Compound & Symmetry & Case & experiment & Functional & Remark & Result \\
\hline
monoclinic CaRu$_2$S$_5$O & Cm & - & - & DFT-HSE06 & - & electronic density of states near the Fermi level (within about 0.4 eV) 0.210 states/eV per atom \\
trigonal Sc$_2$GaN$_3$ & P3m1 & - & - & DFT-r2SCAN & - & mass per unit volume 4.155 g/cm3; avg. NN distance r$_{NN}$ 2.024 Å; a-axis lattice constant 3.357 Å; c-axis lattice parameter 8.256 Å; average nearest-neighbor distance at the 4-coordinate Sc site 2.083 Å \\
tetragonal Cs$_2$GeCl$_5$I & I4mm & ε$_{biax}$ = +1.5% in the (110) plane & - & DFT-PBEsol & - & strain energy 0.727 meV/atom; average in-plane stress (tensile positive) 0.233 GPa \\
tetragonal YRuSi & P4/nmm & - & - & DFT-r2SCAN & - & mass per unit volume 6.294 g/cm3; avg. NN distance r$_{NN}$ 2.603 Å; a-axis lattice constant 4.206 Å; c-axis lattice parameter 6.505 Å; average nearest-neighbor distance at the 4-coordinate Ru site 2.428 Å \\
tetragonal AgPN$_2$ & I$\bar{4}$2d & 16 GPa & - & DFT-HSE06 & - & computed direct gap E$_g$,dir 4.543 eV \\
InGaAl2P4 & P-42m & - & - & DFT-PBEsol & without LO-TO splitting & highest optical phonon frequency at Γ 425 cm-1 \\
tetragonal ordered PtIn$_{0.5}$Ga$_{0.5}$ & P4/mmm & - & - & DFT-HSE06 & doubtful & mean carrier speed at the Fermi energy 8.656 10⁵ m/s \\
hexagonal Sc$_2$N & P6$_3$mc & - & - & PET-OMat-S (machine-learned potential) & - & second-order elastic constant C$_{44}$ 20.26 GPa; VRH Poisson's ratio 0.286; polycrystalline longitudinal sound velocity 6.557 km/s; polycrystalline transverse sound velocity 3.592 km/s; θ$_D$^el 471.1 K \\
cubic Nb$_3$Cu & Pm$\bar{3}$n & - & - & DFT-PBEsol & - & electronic density of states near the Fermi level (within about 0.2 eV) 1.338 states/eV per atom; modulus of rigidity (Hill average) 73.98 GPa; E$_{Hill}$ 195.7 GPa; second-order elastic constant C$_{11}$ 332.6 GPa; second-order elastic constant C$_{12}$ 109.9 GPa; second-order elastic constant C$_{44}$ 55.93 GPa \\
NaGaIn2F6 & R-3m & - & - & PET-MAD-S 1.6 (machine-learned potential) & - & compression modulus 53 GPa \\
TiSi3C4 & P3m1 & - & - & GAM & - & V/N 10.9 Å³ per atom \\
trigonal LiGaSe$_2$ & P3m1 & - & LiGaSe2 (Pna21): volume 22.98 Å³/atom (diffraction) & MS2 & - & V/N 23.3 Å³ per atom \\
tetragonal Na$_2$InGaTe$_4$ & I$\bar{4}$ & - & - & AK13 & - & hole eff. mass (directional harmonic avg.) 0.858 m₀ \\
cubic TiFeCoSi & F$\bar{4}$3m & ε$_{biax}$ = +0.75% in the (001) plane & - & MS-B86bl & - & electronic density of states near the Fermi level (within about 0.2 eV) 0.431 states/eV per atom; mean carrier speed at the Fermi energy 2.551 10⁵ m/s; spin polarization P close to the Fermi level 100 %; maximum site-projected spin moment 0.691 μB; strain energy 0.854 meV/atom; average in-plane stress (tensile positive) 1.692 GPa \\
hexagonal Sr$_3$BAsO$_3$ & P6$_3$/mmc & - & - & PET-OMAD-S+D3(BJ) (machine-learned potential) & - & compression modulus 61 GPa \\
Ag3Cd & Pm-3m & - & - & OFR2 & - & computed VBM–CBM gap 0.00 eV \\
orthorhombic GaB$_2$As$_2$Sb & Imm2 & - & - & DFT-r2SCAN & - & electronic density of states near the Fermi level (within about 0.2 eV) 0.070 states/eV per atom \\
tetragonal CdAg$_2$SnS$_4$ & I$\bar{4}$ & - & - & WC & - & computed VBM–CBM gap 0.45 eV \\
hexagonal Mg$_4$IrCuIn$_2$ & P$\bar{6}$m2 & - & - & optB88-vdW & - & electronic density of states near the Fermi level (within about 0.2 eV) 0.373 states/eV per atom \\
cubic LiHfPtGa & F$\bar{4}$3m & - & - & evGW@r2SCAN & - & computed VBM–CBM gap 1.92 eV \\
orthorhombic In$_4$GaP$_4$Bi & Imm2 & - & - & DFT-HSE06 & without LO-TO splitting & highest optical phonon frequency at Γ 334 cm-1 \\
wurtzite BeO & P6$_3$mc & +2% [1$\bar{1}$00] uniaxial strain, lateral dimensions fixed & unstrained BeO (P63mc): band gap 10.6 eV & HISS & - & computed VBM–CBM gap 10.59 eV \\
rhombohedral ScY$_2$AlN$_4$ & R$\bar{3}$m & - & - & DFT-PBEsol & without LO-TO splitting & highest optical phonon frequency at Γ 639 cm-1 \\
monoclinic Mn$_3$Pd$_2$PtNi$_6$ & C2/m & - & - & DFT-HSE06 & doubtful: the cell isn't fully relaxed & computed VBM–CBM gap 0.00 eV \\
orthorhombic Ag$_4$Zn$_2$Ge & Cmmm & - & - & PET-OMat-S (machine-learned potential) & - & compression modulus 77 GPa \\
orthorhombic Sr$_2$Ag$_2$AsPO$_8$ & Amm2 & - & - & DFT-PBEsol & - & formation energy per atom -1.93 eV atom⁻¹ \\
tetragonal TiPd$_4$ & I4/m & - & - & mBEEF & - & electronic density of states near the Fermi level (within about 0.2 eV) 0.976 states/eV per atom \\
orthorhombic ZrO$_2$ & Pca2$_1$ & - & ZrO2 (α, monoclinic, P21/c): formation enthalpy -263.04 kcal/mol (single crystal, 298.15 K) & DFT-PBEsol & - & formation energy per atom -3.51 eV atom⁻¹ \\
NaLiAu2F8 & C2/m & +3.6% biaxial strain in the (001) plane, other dimensions held & - & SevenNet-0 (machine-learned potential) & without LO-TO splitting & highest optical phonon frequency at Γ 547 cm-1 \\
NbWSbP & Imm2 & - & - & DFT-HSE06 & - & electronic density of states near the Fermi level (within about 0.2 eV) 0.323 states/eV per atom; mean carrier speed at the Fermi energy 5.784 10⁵ m/s \\
hexagonal Cd$_2$MgS$_3$ & P6$_3$mc & - & - & DFT (LDA) & - & V/N 23.8 Å³ per atom \\
Ba4SiGeS4Se4 & Pm & -0.75% uniaxial strain along [010] & - & DFT-PBEsol & - & static dielectric constant 12.1 \\